compound; symmetry; measured; method; volume [Å³ per atom]
ferroelectric TaLiO3; -; volume = 10.56 Å³/atom (diffraction); DFT-PBEsol; 10.5
tetragonal ordered InAs0.5P0.5; P-4m2, no. 115; -; DFT-PBEsol; 27.1